At the HSE06 hybrid DFT level, NaTl₃Mo₂O₈ (#164) shows a theoretical direct band gap of 4.59 eV.

At the r2SCAN meta-GGA level, Zr₂V₃Fe (#194) shows a net spin moment of 0.0 μ_B/atom.

According to r2SCAN meta-GGA, ε-iron oxyhydroxide has an average volume per atom of 8 A^3/atom. Measurements on it find a volume of 8.19 Å³/atom (diffraction).

According to DFT (PBE), BaB2O2F4 (C2) has an average volume per atom of 15 A^3/atom.

At the DD-RSH-CAM level, KMgAlP₂ (#119) shows a theoretical minimum direct energy gap less the fundamental gap with the dielectric-dependent range-separated hybrid DD-RSH-CAM of 0.28 eV.

According to HSE06 hybrid DFT, Pb₃S₂I₂ (#166) has a theoretical electronic band gap of 1.6 eV.

According to DFT (PBE), CsMn₄F₁₂ (#146) has an average volume per atom of 18 A^3/atom.

According to r2SCAN meta-GGA, TlCrSe₂ (#160) has a heat of formation of -0.7 eV per atom.

At the r2SCAN+rVV10 level, Li₂BaGe (#59) shows a density of 3.76 g/cm^3, a ΔE vs. competing phases of -19 meV atom⁻¹, a cohesive energy per atom of 2.86 eV per atom and an electronic DOS g(E_F) of 0.08 per eV per atom.

At the r2SCAN meta-GGA level, TiSiAs (#139) shows a density of 5.28 g/cm^3, a ΔE vs. competing phases of 124 meV atom⁻¹, a cohesive energy per atom of 4.66 eV per atom and an electronic DOS g(E_F) of 0.28 per eV per atom.

At the r2SCAN meta-GGA level, Mn₂VReO₆ (#14) shows a density of 7.11 g/cm^3, a cohesive energy per atom of 5.58 eV per atom and an electronic DOS g(E_F) of 0.03 per eV per atom.

At the HSE06 hybrid DFT level, KCN (R-3m) shows an average volume per atom of 20 A^3/atom.